Calculations on Cs3AgZn2As3 [P-62m, hexagonal] with r2SCAN+rVV10 yield an average volume per atom of 31 Å3/atom.

With PBE, we obtain for CdCrCl4 [I41md, tetragonal] an average volume per atom of 26 Å3/atom.

Calculations on Rb2YbF4 [Cmce, orthorhombic] with r2SCAN yield an average volume per atom of 21 Å3/atom.

Calculations on CaCuO2 [Cmmm, orthorhombic] with r2SCAN yield an average volume per atom of 12 Å3/atom.

With r2SCAN+U+rVV10, we obtain for SrFeGaO4 [P2/m] an average volume per atom of 13 Å3/atom.

Calculations on Cs2MgMn2Te4 [P42/nnm] with r2SCAN yield an average volume per atom of 37 Å3/atom.

With r2SCAN+U, we obtain for K4Ni3F12 [I41/amd, tetragonal] an average volume per atom of 14 Å3/atom.

Calculations on BeFeAlO4 [Imma, orthorhombic] with r2SCAN+U yield an average volume per atom of 9 Å3/atom.

Calculations on Rb2CuFeS4 [Fddd, orthorhombic] with r2SCAN yield an average volume per atom of 26 Å3/atom.

With r2SCAN, we obtain for BaPtH4 [C2/c] an average volume per atom of 14 Å3/atom.

Calculations on K7As3 [R-3m, rhombohedral] with HSE06 yield an average volume per atom of 35 Å3/atom.

Calculations on Cs2PbHgF6 [R-3, rhombohedral] with r2SCAN+rVV10 yield an average volume per atom of 20 Å3/atom.

Calculations on Ni2NbSn [Fm-3m, cubic] with PBE yield an average volume per atom of 15 Å3/atom. When it is measured, the volume is 14.74 Å³/atom (diffraction).

Calculations on TlBiTe2 [R-3m] with HSEsol yield an average volume per atom of 34 Å3/atom.

With r2SCAN, we obtain for Ca2Ti5O12 [P-1, triclinic] an average volume per atom of 13 Å3/atom.

With PBE, we obtain for Nb4Os7Si6 [Im-3m, cubic] an average volume per atom of 15 Å3/atom.

Calculations on Ni6GaGe2 [P-62m, hexagonal] with r2SCAN yield an average volume per atom of 12 Å3/atom.

With PBEsol, we obtain for VOs [Pm-3m, cubic] an average volume per atom of 13 Å3/atom.

Calculations on Cs2NaCo(CN)6 [Fm-3m, cubic] with r2SCAN yield an average volume per atom of 20 Å3/atom.

With r2SCAN, we obtain for LaYPdTe2S [Cmcm] an average volume per atom of 26 Å3/atom.

Calculations on KCl3 [P2/m, monoclinic] with r2SCAN yield an average volume per atom of 33 Å3/atom.

With r2SCAN+U, we obtain for MnZrV2O8 [I-4m2, tetragonal] an average volume per atom of 12 Å3/atom.

With PBE, we obtain for monoclinic double perovskite Ba2NdNbO6 [C2/m, monoclinic] an average volume per atom of 16 Å3/atom. When it is measured, the volume is 15.69 Å³/atom (diffraction).

With r2SCAN, we obtain for NaAg2PS4 [I-42m, tetragonal] an average volume per atom of 22 Å3/atom.